crystal, space group, system, functional, remark, result, measured
NbPt3, P4/mmm, -, PBEsol, -, single-crystal elastic constant C13 201.2 GPa; single-crystal elastic constant C33 419.3 GPa; single-crystal elastic constant C44 121.3 GPa; directionally averaged bare plasma frequency 7.008 eV; Drude ħω_p (ab-plane component) 7.866 eV; intraband plasma energy for polarisation parallel to the c axis 4.857 eV, -
HfVGa, P4/nmm, -, PBEsol, without LO-TO splitting, highest phonon wavenumber at q = 0 (without LO–TO splitting) 284 cm^-1, -
Cu2Au, #71, constrained to the Pd2Au lattice, PBEsol, -, density of states N(E) averaged over approximately EF ± 0.2 eV 0.311 states/eV per atom; Fermi velocity averaged over the Fermi surface 9.459 10⁵ m/s; directionally averaged bare plasma frequency 7.377 eV; directionally averaged resistivity–mean free path product 9.480 10⁻¹⁶ Ω m², -
TiRu2Sn, Fm-3m, on the lattice of ZrRu2Sn, optPBE-vdW, -, lowest q = 0 optical phonon frequency ν_opt (minus sign if imaginary) 156.6 cm^-1, -
ordered W0.5Mo0.5S2, #187, "biaxial ε∥ = +3%, (0001) plane", GFN1-xTB (tight binding), doubtful: it relaxed to a cell whose proportions differ from the given one's by over 8%, strain energy Es 19.76 meV atom⁻¹; mean in-plane stress σ∥ (positive = tensile) 5.804 GPa, -
Ti2MoGeSi5, #5, -, PBEsol, -, bulk modulus K 170 GPa, -
half-Heusler TiPtGe, #216, "biaxial ε∥ = +0.8%, (001) plane", HSE06, -, volume per atom 17.5 Å³/atom, -
MgLaGe2, #123, -, MACE-MPA-0 (machine-learned potential), without LO-TO splitting, highest phonon wavenumber at q = 0 (without LO–TO splitting) 202 cm^-1, -
CdCrF6, #148, -, PBEsol, -, volume per atom 13.6 Å³/atom, volume = 13.42 Å³/atom (diffraction)
MgHg4STe4, I-4m2, -0.75% biaxial strain in the (001) plane, r2SCAN+D4, doubtful: the gap is so narrow that the bands may be crossed or inverted, calculated band gap 0.13 eV, -
TaNi2, #191, constrained to the MoNi2 lattice, r²SCAN, -, density of states N(E) averaged over approximately EF ± 0.2 eV 1.072 states/eV per atom; Fermi velocity averaged over the Fermi surface 3.941 10⁵ m/s; max. atomic spin moment ms 0.000 Bohr magnetons, -
ZrVBr6, #162, -, revTPSS, -, max. atomic spin moment ms 2.355 Bohr magnetons, -
AsP3, #146, -, PBEsol, doubtful, static k value 22.7, -
TiTaWCu, #216, -, PET-MAD-S 1.6 (machine-learned potential), -, lowest q = 0 optical phonon frequency ν_opt (minus sign if imaginary) 168.1 cm^-1, -
Ni3Ge, P63/mmc, "+2.4% uniaxial strain along [1-100], other dimensions held", r2SCAN+rVV10, -, density of states N(E) averaged over approximately EF ± 0.2 eV 0.658 states/eV per atom; strain energy Es 6.351 meV atom⁻¹; axial stress under uniaxial loading (tensile positive) 7.525 GPa, -
CuNO3, #167, -, PBEsol, -, ΔHf -0.34 eV atom⁻¹, -
Cd3In3P3Se2S, #8, 0.5 GPa, PBEsol, -, volume per atom 25.9 Å³/atom, -
ordered Sr0.5Ca0.5La2InN, #139, "uniaxial ε_[110] = +3.6%, ε⊥ = 0", PBEsol, -, lowest q = 0 optical phonon frequency ν_opt (minus sign if imaginary) -62.22 cm^-1, -
Pb6HgTe7, I4/mmm, -, MACE-MPA-0 (machine-learned potential), -, bulk modulus K 38 GPa, -
AlBNP, Pmm2, -3% biaxial strain in the (010) plane, r²SCAN, -, volume per atom 10.8 Å³/atom, -
LiLaTe2, P3m1, -, PET-OMat-S (machine-learned potential), -, ΔHf -1.37 eV atom⁻¹, -
ordered HgSn0.5Si0.5P2, #82, -, r2SCAN+rVV10, -, volume per atom 23.0 Å³/atom, -
ordered Sc0.2In0.8N, #87, -, PBEsol, -, lowest q = 0 optical phonon frequency ν_opt (minus sign if imaginary) 137.7 cm^-1, -
Sr2SbI, #166, -, SCAN+rVV10, -, hole effective mass (harmonic mean over directions) 0.546 mₑ, -